DFT results

At the r2SCAN level, Al2ZrO5 (aluminum zirconium oxide) (space group Cmcm) (+1% biaxial strain in the (001) plane) shows a lattice parameter along the a axis of 3.669 Å, a b-axis length of 9.631 Å, a lattice parameter c of 10.19 Å, a density of 4.155 g/cm3, a mean nearest-neighbour distance of 1.894 Å and a shortest O–neighbor distance in the first coordination shell of 1.825 Å. At the r2SCAN level, calcium titanate-type magnesium aluminate (+1.5% uniaxial strain along [100]) shows a lattice parameter along the a axis of 2.817 Å, a b-axis length of 9.165 Å, a lattice parameter c of 9.344 Å, a density of 3.917 g/cm3, a mean nearest-neighbour distance of 1.905 Å and a shortest O–neighbor distance in the first coordination shell of 1.835 Å. Experimentally, MgAl2O4 (Cmcm) has a = 2.79, b = 9.213, c = 9.397 Å (single crystal, single-crystal X-ray diffraction, on the paper's own axes). Experimentally, unstrained MgAl2O4 (spinel, Fd-3m) has a density of 3.6 g/cm³ (296 K). At the r2SCAN level, RbSiH2 (space group C2) shows a lattice parameter along the a axis of 11.73 Å, a b-axis length of 5.475 Å, a lattice parameter c of 7.987 Å, a density of 1.981 g/cm3, a mean nearest-neighbour distance of 1.873 Å and a conventional unit cell angle β of 130.9 °. At the r2SCAN level, L10 NiFe (space group P4/mmm) (+0.5% biaxial strain in the (110) plane) shows a lattice parameter along the a axis of 2.514 Å, a lattice parameter c of 3.545 Å, a density of 8.492 g/cm3, a mean nearest-neighbour distance of 2.502 Å, a shortest Ni–neighbor distance in the first coordination shell of 2.502 Å and a first-shell Ni bond distance (max.) of 2.518 Å. When unstrained NiFe (tetrataenite, P4/mmm) is measured, the density is 8.28 g/cm³. When unstrained NiFe (tetrataenite, tetraauricupride type, P4/mmm) is measured, a = 2.533, c = 3.582 Å (primitive tetragonal cell, Z=1). According to r2SCAN+D3(BJ), TeS2 (tellurium disulfide) (space group C2) (+3.6% biaxial strain in the (100) plane) (remark: doubtful: two programs disagree under rev-vdW-DF2) has a lattice parameter along the a axis of 7.484 Å and a b-axis length of 4.335 Å. At the r2SCAN level, Na2BaSiSe4 (space group I-42m) shows a lattice parameter along the a axis of 7.427 Å, a lattice parameter c of 8.161 Å, a density of 3.890 g/cm3 and a mean nearest-neighbour distance of 2.558 Å. According to HSE06+D3, Sc2CF2 (space group R-3m) (+1.5% biaxial strain in the (0001) plane) has a lattice parameter along the a axis of 3.311 Å, a lattice parameter c of 21.44 Å, a density of 3.425 g/cm3, a mean nearest-neighbour distance of 2.227 Å, a shortest C–neighbor distance in the first coordination shell of 2.284 Å and a first-shell C bond distance (max.) of 2.284 Å. At the r2SCAN level, VNiSb (vanadium nickel antimonide) (space group F-43m) (at 2.5 GPa) shows a lattice parameter along the a axis of 5.830 Å, a density of 7.755 g/cm3 and a mean nearest-neighbour distance of 2.525 Å. In experiments on VNiSb (half-Heusler, F-43m) at ambient pressure, a = 5.78 Å. According to r2SCAN, cubic zirconium(IV) nitride has a lattice parameter along the a axis of 6.776 Å, a density of 7.038 g/cm3 and a mean nearest-neighbour distance of 2.215 Å. Experiment gives Zr3N4 (I-43d) a = 6.74 Å (cubic (c-Zr3N4)) and a density of 7.15 g/cm³ (cubic (c-Zr3N4)). According to r2SCAN, BaIrF6 (space group R-3m) has a lattice parameter along the a axis of 7.494 Å, a lattice parameter c of 7.250 Å, a density of 6.266 g/cm3 and a mean nearest-neighbour distance of 2.049 Å. According to HSE06, famatinite InGa3As4 has a lattice parameter along the a axis of 5.791 Å, a lattice parameter c of 11.56 Å, a density of 5.342 g/cm3, a mean nearest-neighbour distance of 2.483 Å, a shortest As–neighbor distance in the first coordination shell of 2.459 Å and a first-shell As bond distance (max.) of 2.618 Å. According to r2SCAN, SrCoF6 (space group R-3m) has a lattice parameter along the a axis of 7.131 Å, a lattice parameter c of 6.866 Å, a density of 4.293 g/cm3, a mean nearest-neighbour distance of 1.946 Å, a shortest F–neighbor distance in the first coordination shell of 1.846 Å and a first-shell F bond distance (max.) of 1.846 Å. According to r2SCAN, Pb6S5Se (space group C2/m) has a lattice parameter along the a axis of 7.358 Å, a b-axis length of 12.75 Å, a lattice parameter c of 7.359 Å, a density of 7.564 g/cm3, a mean nearest-neighbour distance of 2.979 Å and a conventional unit cell angle β of 109.5 °. According to r2SCAN+rVV10, Tl2Pb2S3 (thallium lead sulfide) (space group C2/m) (+1% biaxial strain in the (001) plane) has a lattice parameter along the a axis of 14.07 Å, a b-axis length of 4.186 Å, a lattice parameter c of 6.700 Å, a density of 7.758 g/cm3, a mean nearest-neighbour distance of 2.783 Å and a shortest Tl–neighbor distance in the first coordination shell of 2.915 Å. According to r2SCAN, intermetallic Ti2RuZn (space group P4/mmm) (+2% uniaxial strain along [001]) has a lattice parameter along the a axis of 3.069 Å, a lattice parameter c of 6.342 Å, a density of 7.287 g/cm3, a mean nearest-neighbour distance of 2.670 Å, a shortest Zn–neighbor distance in the first coordination shell of 2.725 Å and a first-shell Zn bond distance (max.) of 2.725 Å. According to r2SCAN, intermetallic Ti2WIn (space group P4/mmm) (+1% uniaxial strain along [110]) has a lattice parameter along the a axis of 3.306 Å, a lattice parameter c of 6.393 Å, a density of 9.374 g/cm3, a mean nearest-neighbour distance of 2.774 Å, a shortest In–neighbor distance in the first coordination shell of 2.925 Å and a first-shell In bond distance (max.) of 3.306 Å. At the r2SCAN level, InAl3P2As2 (space group P-4m2) (+2% uniaxial strain along [110]) shows a lattice parameter along the a axis of 4.039 Å, a lattice parameter c of 11.29 Å, a density of 3.676 g/cm3, a mean nearest-neighbour distance of 2.442 Å, a shortest Al–neighbor distance in the first coordination shell of 2.406 Å and a first-shell Al bond distance (max.) of 2.449 Å. According to r2SCAN, BaSr3Mg2Sb4 (barium strontium magnesium antimonide) (space group Cm) has a lattice parameter along the a axis of 17.76 Å, a b-axis length of 4.796 Å, a lattice parameter c of 8.362 Å, a density of 4.363 g/cm3, a mean nearest-neighbour distance of 3.069 Å and a conventional unit cell angle β of 90.47 °. According to r2SCAN, SrHfO3 (space group Cmcm) (+3% biaxial strain in the (001) plane) has a lattice parameter along the a axis of 3.302 Å, a b-axis length of 11.14 Å, a lattice parameter c of 7.667 Å, a density of 7.400 g/cm3, a mean nearest-neighbour distance of 2.188 Å and a shortest Sr–neighbor distance in the first coordination shell of 2.493 Å. In experiments on unstrained SrHfO3 (perovskite), the density is 7.74 g/cm³ (from unit-cell volume). At the r2SCAN level, wurtzite cadmium sulfide (space group P6_3mc) (+1% uniaxial strain along [0001]) shows a lattice parameter along the a axis of 4.154 Å, a lattice parameter c of 6.841 Å, a density of 4.693 g/cm3, a mean nearest-neighbour distance of 2.549 Å, a shortest S–neighbor distance in the first coordination shell of 2.549 Å and a first-shell S bond distance (max.) of 2.557 Å. Measurements on unstrained CdS (P63mc) find a = 4.136, c = 6.714 Å. Measurements on unstrained CdS (hexagonal, P63mc) find a density of 4.82 g/cm³ (298 K). At the r2SCAN level, InAlS3 (space group R3c) (-3% uniaxial strain along [0001]) shows a lattice parameter along the a axis of 6.368 Å, a lattice parameter c of 16.41 Å, a density of 4.115 g/cm3, a mean nearest-neighbour distance of 2.419 Å, a shortest Al–neighbor distance in the first coordination shell of 2.391 Å and a first-shell Al bond distance (max.) of 2.483 Å. According to PBEsol, CsHSe (space group R3m) has a lattice parameter along the a axis of 5.604 Å, a lattice parameter c of 10.67 Å, a density of 3.653 g/cm3 and a mean nearest-neighbour distance of 2.074 Å. At the r2SCAN level, Ag2CdSe4 (silver cadmium selenide) (space group I4_1/a) (at 4 GPa) (remark: doubtful: the cell's symmetry or starting geometry may have kept it from a lower structure) shows a lattice parameter along the a axis of 6.871 Å, a lattice parameter c of 12.86 Å, a density of 7.048 g/cm3, a mean nearest-neighbour distance of 2.525 Å, a shortest Ag–neighbor distance in the first coordination shell of 2.482 Å and a first-shell Ag bond distance (max.) of 2.509 Å. According to r2SCAN, GaAl2BP4 (space group Pmm2) (at 1.5 GPa) has a lattice parameter along the a axis of 3.652 Å, a b-axis length of 7.370 Å, a lattice parameter c of 5.280 Å, a density of 3.019 g/cm3, a mean nearest-neighbour distance of 2.172 Å and a shortest P–neighbor distance in the first coordination shell of 1.999 Å.